CaB₂GeO₆ in R3̄, #148, Bi replacing Ge (BiGe), sublattice concentration 1/4
functional: DFT-HSE06
calculated maximum gap around the Fermi energy: 3.515 eV
calculated E_LUMO − E_HOMO: 1.165 eV
net magnetic moment of the simulation cell (spin only): 1 Bohr magnetons
maximum local spin moment: 0.189 Bohr magnetons

Cd₃ZnS₃Se in Amm2, #38, neutral S vacancy (VS) (next to 3 Cd and 1 Zn), 32-site supercell
functional: TM
calculated maximum gap around the Fermi energy: 1.547 eV
calculated E_LUMO − E_HOMO: 1.547 eV

CrVO4-type indium phosphate in Cmcm, #63
functional: r²SCAN-L
calculated maximum gap around the Fermi energy: 2.929 eV
calculated E_LUMO − E_HOMO: 2.929 eV
measured: band gap 3.8 eV

Bi₆MoO₁₂ in R3̄, #148, P replacing O (PO) (next to 2 Bi), sublattice concentration 1/24
functional: DFT-r2SCAN
remark: doubtful: the cells may differ in a second way, such as a distortion that only some of them made, so their differences needn't come from the stated change
calculated maximum gap around the Fermi energy: 0.945 eV
calculated E_LUMO − E_HOMO: 0.945 eV

BaHgSnS₄ in Ama2, #40
functional: PBE0
calculated maximum gap around the Fermi energy: 3.688 eV
calculated E_LUMO − E_HOMO: 3.688 eV
measured: band gap 2.77 eV (powder)

MgIn₂GeN₄ in I4̄2m, #121, Sb replacing Mg (SbMg), sublattice concentration 1/4
functional: r²SCAN+rVV10
calculated maximum gap around the Fermi energy: 0.211 eV
calculated E_LUMO − E_HOMO: 0.000 eV

Sn₃Ge₄Se₂Te₅ in Cm, #8, S replacing Te (STe) (site 4 of 5), with 20% sulfur
functional: DFT-HSE06
calculated maximum gap around the Fermi energy: 0.292 eV
calculated E_LUMO − E_HOMO: 0.292 eV

chalcopyrite AgGaS2 in I-42d
functional: BEEF-vdW
calculated maximum gap around the Fermi energy: 1.239 eV
calculated E_LUMO − E_HOMO: 1.239 eV
measured: band gap 2.7 eV (300 K, thermal gap)

AlSiP in P3m1, #156, In replacing Al (InAl) (next to 3 P and 1 Si), sublattice concentration 1/18
functional: DD-r²SCANH
calculated maximum gap around the Fermi energy: 1.823 eV
calculated E_LUMO − E_HOMO: 1.823 eV

Cd5S3Se2 in C2, neutral Cd vacancy (site 1 of 3), 30-atom cell
functional: WC
calculated maximum gap around the Fermi energy: 0.881 eV
calculated E_LUMO − E_HOMO: 0.881 eV

thallium astatide in Fm3̄m, #225, neutral Tl-on-At antisite defect (TlAt), 32-site supercell
functional: r²SCAN+rVV10
remark: doubtful: the cell's symmetry or starting geometry may have kept it from a lower structure
calculated maximum gap around the Fermi energy: 1.012 eV
calculated E_LUMO − E_HOMO: 0.000 eV

Pb₅SnTe₆ in P2/m, #10, neutral Pb vacancy (VPb) (site 2 of 3), 24-site supercell
functional: DFT-HSE06
calculated maximum gap around the Fermi energy: 0.830 eV
calculated E_LUMO − E_HOMO: 0.000 eV

Ga₄PAs₂Sb in Pm, #6, Si replacing As (SiAs) (site 1 of 2), sublattice concentration 1/8
functional: DFT-r2SCAN
calculated maximum gap around the Fermi energy: 0.290 eV
calculated E_LUMO − E_HOMO: 0.000 eV

MgCd₃Hg₂Te₆ in P3m1, #156, In replacing Cd (InCd) (site 1 of 3), sublattice concentration 1/9
functional: DFT-HSE06
calculated maximum gap around the Fermi energy: 0.605 eV
calculated E_LUMO − E_HOMO: 0.000 eV

MgCd₄Zn₃S₈ in Pm, #6
functional: DD-r²SCANH
calculated maximum gap around the Fermi energy: 3.063 eV
calculated E_LUMO − E_HOMO: 3.063 eV

Cu₂CdSiS₂Se₂ in C2, #5, Br replacing S (BrS), sublattice concentration 1/8
functional: r²SCAN+D4
calculated maximum gap around the Fermi energy: 0.854 eV
calculated E_LUMO − E_HOMO: 0.000 eV